Calculated properties

Crystal & Space group & System & measured & Theory & Remark & Result \\
\hline
LuCo$_{9}$Ge$_{2}$ & No. 141 & - & - & DFT (PBE) & - & ΔE$_{f}$ -0.16 eV per atom \\
W$_{3}$MoO$_{12}$ & No. 25 & under uniaxial strain of +2.4% in the [010] direction & - & HSE06@PBE & - & computed energy gap 1.93 eV \\
ZrTi2W3N6 & P3m1 & - & - & DFT (PBEsol) & - & computed energy gap 0.00 eV \\
WP2 & Cmc21 & - & - & DFT-LDA & - & D(E) averaged from about 0.2 eV below to about 0.2 eV above E$_{F}$ 0.177 states/eV per atom \\
VHfZrNbO8 & I-4 & pressure: 4.5 GPa & - & AM05 & - & computed energy gap 0.00 eV \\
MoOS & No. 216 & shear strain of +1.8% between the [001] and [110] directions & - & DFT (PBE) & - & net magnetization 0.67 μB/atom \\
Sr2HfRuO6 & I4/m & - & - & r2SCAN meta-GGA & doubtful: it includes the strain energy of another functional's geometry & ΔE$_{f}$ -2.84 eV per atom \\
MnCoB$_{2}$ & No. 119 & - & - & DFT (PBEsol) & - & ΔE$_{f}$ -0.49 eV per atom \\
caesium silver antimony chloride double perovskite & - & shear strain of +5.4% between the [110] and [001] directions & - & BLYP & - & strain energy 2.341 meV/atom; τ$_{shear}$ 0.397 GPa \\
BaHfS$_{3}$ (barium hafnium sulfide) & No. 156 & - & - & PET-MAD-S 1.6 (machine-learned potential) & without LO-TO splitting & highest-frequency Γ mode without LO–TO splitting 366 cm-1 \\
HfTi2SiO8 & C2/m & - & - & MACE-MPA-0 (machine-learned potential) & - & minimum optical phonon frequency ω$_{min}$ at the Γ point (imaginary modes negative) -162.9 cm-1 \\
CoNiAl$_{4}$ & No. 166 & - & - & DFT-LDA & - & D(E) averaged from about 0.2 eV below to about 0.2 eV above E$_{F}$ 0.507 states/eV per atom \\
AgS & F-43m & - & - & PET-MAD-S 1.6 (machine-learned potential) & without LO-TO splitting & highest-frequency Γ mode without LO–TO splitting 217 cm-1 \\
AsSbO$_{4}$ & No. 52 & - & - & DFT (PBEsol) & doubtful: it includes the strain energy of another functional's geometry & ΔE$_{f}$ -1.34 eV per atom \\
Ge$_{4}$C & No. 119 & - & - & r2SCAN meta-GGA & - & ΔE$_{f}$ 0.42 eV per atom \\
LuGaO$_{3}$ & No. 194 & under uniaxial strain of -2.4% in the [1-100] direction & - & DFT (PBE) & - & computed lowest direct bandgap 2.742 eV \\
B2 AlNi & Pm-3m & on the lattice of AlCu & - & DFT (PBEsol) & - & mean NN distance 2.555 Å; mean Ni-site bond distance (CN = 8) 2.555 Å \\
InTe (indium(II) telluride) & No. 12 & ε$_{biax}$ = -0.75% in the (001) plane & unstrained InTe (tetragonal, I4/mcm): density 6.29 g/cm³ & PBE+D3(BJ) & - & a-axis length 12.29 Å; unit-cell parameter b 4.423 Å; lattice parameter c 4.779 Å; theoretical density 6.596 g/cm3; mean NN distance 2.871 Å; shortest bond length from Te to its first coordination sphere 2.901 Å \\
BeZnSe$_{2}$ & No. 156 & shear strain of +4.5% between the [1-100] and [0001] directions & - & PET-OMat-S (machine-learned potential) & - & minimum optical phonon frequency ω$_{min}$ at the Γ point (imaginary modes negative) 72.40 cm-1 \\
MoSSe & No. 187 & - & - & PET-OMat-S (machine-learned potential) & doubtful: it includes the strain energy of another functional's geometry & ΔE$_{f}$ -0.75 eV per atom \\
cubic perovskite SrTaO3 & Pm-3m & - & SrTaO3 (Pm-3m): a = 4.05 Å (film, 74 nm, FFT of cross-sectional TEM image) & DFT (PBEsol) & - & theoretical density 8.075 g/cm3; mean NN distance 2.178 Å; a-axis length 4.023 Å; mean Sr-site bond distance (CN = 12) 2.845 Å \\
Ge5Si6C5 & Cm & at 12 GPa & - & GFN1-xTB (tight binding) & - & D(E) averaged from about 0.4 eV below to about 0.4 eV above E$_{F}$ 0.206 states/eV per atom \\
Li$_{2}$Ca$_{2}$SbAs & No. 25 & - & - & DFT (PBE) & - & ΔE$_{f}$ -0.84 eV per atom \\
SnGeO$_{4}$ & No. 13 & ε$_{biax}$ = -2% in the (001) plane & - & WC & - & volume per atom 10.5 A^3/atom \\
CuPt-ordered InGaSb$_{2}$ & - & at 4 GPa & - & r2SCAN meta-GGA & - & minimum optical phonon frequency ω$_{min}$ at the Γ point (imaginary modes negative) 30.98 cm-1 \\
SnPb$_{4}$Ge$_{5}$ & No. 119 & - & - & SCAN & - & ΔE$_{f}$ 0.18 eV per atom \\
cubic perovskite lead(II) zirconate & - & optimization started from an orthorhombic Pmmm cell & - & MACE-MPA-0 (machine-learned potential) & - & energy relative to the I4/m phase 28.68 meV/atom \\
KSr$_{2}$AsCl$_{2}$ & No. 187 & - & - & revPBE & - & modulus of rigidity (Hill average) 9.98 GPa; Young's modulus (Voigt–Reuss–Hill average) 26.12 GPa; elastic stiffness c11 43.79 GPa; elastic stiffness c12 20.44 GPa; elastic stiffness c13 6.94 GPa \\
MgInAlO$_{4}$ & No. 160 & - & - & DFT (PBEsol) & - & conduction-band effective mass 0.30 m0 \\
Ga$_{5}$AlP$_{4}$As$_{2}$ & No. 156 & - & - & GFN1-xTB (tight binding) & without LO-TO splitting & highest-frequency Γ mode without LO–TO splitting 385 cm-1 \\
wurtzite ZnO & P63mc & +1% uniaxial strain along [1-100] & unstrained ZnO (hexagonal (C6v), P63mc): electron mass 0.28 m_e (single crystal) & PW91 & - & conduction-band effective mass 0.16 m0 \\
2H-tungsten(IV) selenide & - & - & volume 20.26 Å³/atom (diffraction) & rVV10 & - & volume per atom 21.2 A^3/atom \\